zinc-blende GaN (F-43m) / PBE0 / theoretical band gap 3.55 eV [observed: band gap = 3.3 eV (cubic)]
coloradoite (HgTe), lattice fixed to that of CdTe / r²SCANh / theoretical band gap 0.00 eV [observed: unstrained HgTe (F-43m): band gap = 0 eV (a semimetal, at an unstated temperature)]
CaMgS2 (R-3m), lattice fixed to that of SrMgS2 / HSE06@PBE / theoretical band gap 4.14 eV
ilmenite-type ZnSnO3, biaxially strained by +1% in the (0001) plane / LDA / theoretical band gap 1.22 eV [observed: unstrained ZnSnO3 (R-3): optical gap = 3.7 eV (at an unstated temperature, by optical absorption)]
YNbO4 (P21/c) / r2SCAN / theoretical band gap 2.56 eV [observed: YNbO4 (monoclinic fergusonite, C2/c): band gap = 4.55 eV (powder, UV-vis diffuse reflectance)]
Pd2TeSeS2 (P21), at p = 8 GPa / LDA / theoretical band gap 0.00 eV
AlNbO4 (P-4m2), lattice fixed to that of ScNbO4 / HSE06 / theoretical band gap 3.11 eV
FeCo3Pt2 (P3m1) / LDA / theoretical band gap 0.00 eV
NaPt3Al (P6/mmm), ε_[0001] = -2%, uniaxial / TPSS / theoretical band gap 0.00 eV
Pt6GeSi2 (P-6), -1% uniaxial strain along [0001] / SCAN / theoretical band gap 0.00 eV
Ba2PbZr3O9 (P4/mmm), at p = 5 GPa / HSE06@PBE / theoretical band gap 4.86 eV
PbCdGeS4 (I-4), biaxially strained by +2.4% in the (001) plane / PBE / theoretical band gap 2.07 eV
GeBi3SbTe7 (P3m1), biaxially strained by -1.5% in the (0001) plane / HSE06@PBE / theoretical band gap 0.67 eV
CsCdF2I (Pmmm), +1% biaxial strain in the (001) plane, other dimensions held / PBEsol / theoretical band gap 2.00 eV
Zn2Ge3Sn3O8 (P4mm) / HSE06 / theoretical band gap 1.50 eV
ordered WS0.25Se1.75 (Cm), ε_[100] = +3%, uniaxial / PBE0@PBE / theoretical band gap 2.07 eV
ordered Ge0.5Si0.5O2 (C2), ε_[100] = +1.5%, uniaxial / PBE / theoretical band gap 4.32 eV
β-Li3PO4, at p = 3 GPa / HSE06 / theoretical band gap 8.20 eV [observed: Li3PO4 (Pnma) at ambient pressure: optical gap = 8.16 eV (single crystal, 293 K, optical absorption edge at K = 100 cm-1)]
wurtzite GaP (P63mc), biaxially strained by -0.75% in the (0001) plane / PBEsol / theoretical band gap 1.32 eV [observed: GaP (wurtzite, P63mc): band gap = 2.13 eV (nanostructure, 4 K)]
AlW3 (Fm-3m) / PBEsol / theoretical band gap 0.00 eV
P3Se2S (P-3m1) / PBEsol / theoretical band gap 0.00 eV
ordered Sn0.5Si0.5O2 (P63) / HSE06@PBE / theoretical band gap 4.91 eV
ordered In0.75Ga0.25N (Cm) / PBEsol / theoretical band gap 0.00 eV
GaSBr, sheet, on the lattice of CrSBr / HSE06 / theoretical band gap 2.02 eV